{"compound": "(010)-oriented Co₃NiCu₃ surface", "space_group": "Imm2", "system": "5.2 Å thin film", "method": "r²SCAN", "density of states within about 0.2 eV of the Fermi level [states/eV per atom]": 0.684, "spin polarisation near the Fermi level [%]": -52.38, "largest spin moment on one atom [μB]": 2.123}
{"compound": "Ru3CoNiAl5", "space_group": "P4mm", "method": "HSE", "density of states within about 0.2 eV of the Fermi level [states/eV per atom]": 0.312}
{"compound": "Ta₈Pt", "space_group": "I4/mmm", "method": "r2SCAN+SOC", "density of states within about 0.2 eV of the Fermi level [states/eV per atom]": 0.702}
{"compound": "CoPd", "space_group": "R-3m", "method": "HSE", "remark": "doubtful: the cells may be in different spin or electronic states, so their differences needn't come from the stated change", "density of states within about 0.2 eV of the Fermi level [states/eV per atom]": 0.543, "spin polarisation near the Fermi level [%]": -61.30, "largest spin moment on one atom [μB]": 2.136, "experimental value": "CoPd (alloy, Fm-3m): ordered moment = 2 μB (for Co, neutron diffuse scattering)"}
{"compound": "Ti₄AgZn", "system": "(110) thin film, roughly 8 angstroms thick", "method": "HSEsol", "density of states within about 0.2 eV of the Fermi level [states/eV per atom]": 0.828}
{"compound": "(10-11)-oriented V₄Pt surface", "space_group": "R-3m", "system": "10.5 Å thin film", "method": "GGA-PBEsol", "density of states within about 0.2 eV of the Fermi level [states/eV per atom]": 1.085}
{"compound": "(100)-oriented MoRu₄Al₃ surface", "space_group": "I4/mmm", "system": "8.5 Å thin film", "method": "HSE", "density of states within about 0.2 eV of the Fermi level [states/eV per atom]": 0.464}
{"compound": "CaMnFeSi₂", "space_group": "I-4m2", "method": "v2-sregTM", "density of states within about 0.2 eV of the Fermi level [states/eV per atom]": 0.404, "spin polarisation near the Fermi level [%]": -10.32, "largest spin moment on one atom [μB]": 2.331}
{"compound": "(100)-oriented FeCoNi₃ surface", "space_group": "I4mm", "system": "4.9 Å thin film", "method": "HSE", "remark": "doubtful: the cells may be in different spin or electronic states, so their differences needn't come from the stated change", "density of states within about 0.2 eV of the Fermi level [states/eV per atom]": 0.279, "spin polarisation near the Fermi level [%]": -10.64}
{"compound": "(100)-oriented MoRh₄Pt₄ surface", "space_group": "I4/mmm", "system": "16.3 Å thin film", "method": "HSE", "density of states within about 0.2 eV of the Fermi level [states/eV per atom]": 0.741}
{"compound": "AgIn₂Sn₂", "space_group": "I4mm", "method": "r²SCAN", "density of states within about 0.2 eV of the Fermi level [states/eV per atom]": 0.445}
{"compound": "(010)-oriented TaMoSi surface", "space_group": "Ima2", "system": "12.0 Å thin film", "method": "GGA-PBEsol", "density of states within about 0.2 eV of the Fermi level [states/eV per atom]": 0.812}
{"compound": "(10-10)-oriented Y₃Cu₂In₃ surface", "space_group": "P-62m", "system": "19.4 Å thin film", "method": "GGA-PBEsol", "density of states within about 0.2 eV of the Fermi level [states/eV per atom]": 0.750}
{"compound": "La2GaTe", "space_group": "Cmcm", "system": "(001) surface, 17.4 Å film", "method": "HSE", "density of states within about 0.2 eV of the Fermi level [states/eV per atom]": 0.524}
{"compound": "(001)-oriented Mn₃P surface", "space_group": "Cmcm", "system": "5.2 Å thin film", "method": "r²SCAN", "remark": "not the ground state", "density of states within about 0.2 eV of the Fermi level [states/eV per atom]": 0.566, "spin polarisation near the Fermi level [%]": -20.98, "largest spin moment on one atom [μB]": 3.994}
{"compound": "NiFe", "space_group": "P4/nmm", "method": "vdW-DF-cx", "density of states within about 0.2 eV of the Fermi level [states/eV per atom]": 0.960, "mean Fermi velocity [10⁵ m/s]": 2.982, "spin polarisation near the Fermi level [%]": -25.37, "largest spin moment on one atom [μB]": 2.384, "experimental value": "Fe0.5Ni0.5 (alloy, Fm-3m): ordered moment = 2.54 μB (single crystal, for Fe, 300 K, disordered, neutron scattering)"}